{"formula": "ordered GeS₀.₅Te₀.₅", "sg": "R3m", "xc": "DFT (PBE)", "calculated band gap [eV]": 0.39}
{"formula": "ordered SnS₁.₅Se₀.₅", "sg": "Pmc2₁", "case": "2D slab, 1-layer slab", "xc": "HSE03", "calculated smallest direct gap [eV]": 1.692}
{"formula": "Fe₃NiAsP", "sg": "Pmn2₁", "xc": "DFT (PBEsol)", "mean distance from As to its 9 nearest neighbours [Å]": 2.397}
{"formula": "ordered VMo₄Ge₁.₅Si₁.₅", "sg": "C2", "case": "neutral Mo monovacancy (9-fold site), 32 atoms per supercell", "xc": "r2SCAN meta-GGA", "mean outward shift of the defect site's first shell of neighbours [Å]": -0.054, "largest shift of a host atom [Å]": 0.234}
{"formula": "CsCl-type SmCd", "sg": "Pm3̄m", "xc": "PET-OMat-S (machine-learned potential)", "volume [Å³ per atom]": 27.8, "experiment": "volume = 26.81 Å³/atom (diffraction)"}
{"formula": "Li2TaNbO6", "sg": "R3", "case": "neutral Li vacancy (site 1 of 2), 40-atom cell, from the pure elements", "xc": "r2SCAN meta-GGA", "formation energy [eV]": 5.56}
{"formula": "hafnium metal", "case": "(101̄0) slab, around 11 angstroms thick, outermost hafnium swapped out for zirconium", "xc": "DFT-LDA", "density of states within about 0.2 eV of the Fermi level [states/eV per atom]": 1.357}
{"formula": "C", "sg": "Fd-3m", "case": "neutral H interstitial, 54-atom cell", "xc": "DFT (PBEsol)", "largest shift of a host atom [Å]": 0.356}
{"formula": "CsRbPdCl₆", "sg": "F4̄3m", "case": "neutral Cl monovacancy, 36 atoms per supercell", "xc": "DFT-LDA", "largest spin moment on one atom [μB]": 0.455}
{"formula": "LuGa3", "sg": "Pm-3m", "xc": "r2SCAN meta-GGA", "remark": "doubtful", "density of states within about 0.4 eV of the Fermi level [states/eV per atom]": 0.300}
{"formula": "MnFe₆(100) surface", "sg": "C2/m", "case": "13.1 Å thick", "xc": "BLYP", "net magnetic moment [μB per atom]": 2.09}
{"formula": "WMoSe4", "sg": "C2/m", "case": "sheet, 1 layer", "xc": "HSE06@PBE", "electron affinity [eV]": 3.27}
{"formula": "B5P3As2", "sg": "R3m", "case": "neutral Li interstitial, 40-atom cell", "xc": "vdW-DF-cx", "calculated widest gap near the Fermi level [eV]": 0.997, "calculated gap between filled and empty levels [eV]": 0.000}
{"formula": "ordered Mg₀.₇₅Zn₀.₂₅GeTe₃", "sg": "Pm", "xc": "HSE06 hybrid DFT", "remark": "doubtful: it includes the strain energy of another functional's geometry", "energy of mixing from MgGeTe3 and ZnGeTe3 in the Pm structure [meV/atom]": -6.351}
{"formula": "In4AlSb4As", "sg": "P1", "xc": "PET-OMat-S (machine-learned potential)", "volume [Å³ per atom]": 33.6}
{"formula": "TaNbAsP", "sg": "Imm2", "xc": "MACE-MPA-0 (machine-learned potential)", "formation energy [eV per atom]": -0.74}
{"formula": "Th2O2SeS", "sg": "P4mm", "xc": "DFT (PBEsol)", "remark": "doubtful", "mean electronic relative permittivity": 8.089, "long-wavelength refractive index (mean over directions)": 2.844}
{"formula": "sudburyite (palladium monoantimonide)", "xc": "DFT-LDA", "volume [Å³ per atom]": 19.8, "experiment": "volume = 20.10 Å³/atom (diffraction)"}
{"formula": "InAl₂P₃", "sg": "P3m1", "case": "neutral native P interstitial, 24-atom simulation cell, with respect to the elemental phases", "xc": "PET-OMat-S+D3(BJ) (machine-learned potential)", "formation energy [eV]": 2.83}
{"formula": "NbWSi₄(010) surface", "sg": "P2₁/m", "case": "4.6 Å thick", "xc": "DFT (PBEsol)", "calculated band gap [eV]": 0.00}
{"formula": "zinc monoselenide", "case": "(110) slab, around 12 angstroms thick, outermost selenium swapped out for tellurium", "xc": "PBE+D3", "ionization potential [eV]": 5.02}
{"formula": "Hf6CoNi3Si6", "sg": "Cm", "xc": "SevenNet-l3i5 (machine-learned potential)", "volume [Å³ per atom]": 15.3}
{"formula": "ordered Al₁.₅Ga₀.₅O₃", "sg": "R3", "case": "neutral O monovacancy (site 1 of 2), 40 atoms per supercell", "xc": "PBEsol+D3(BJ)", "calculated widest gap near the Fermi level [eV]": 3.441, "calculated gap between filled and empty levels [eV]": 3.441, "experiment": "Al1.5Ga0.5O3 (alloy, R-3c): band gap = 7.88 eV (film, XPS energy-loss onset)"}
{"formula": "half-Heusler DyPtBi", "xc": "PBE+U", "density of states within about 0.2 eV of the Fermi level [states/eV per atom]": 2.562, "mean Fermi velocity [10⁵ m/s]": 0.507, "spin polarisation near the Fermi level [%]": -93.60, "largest spin moment on one atom [μB]": 4.822}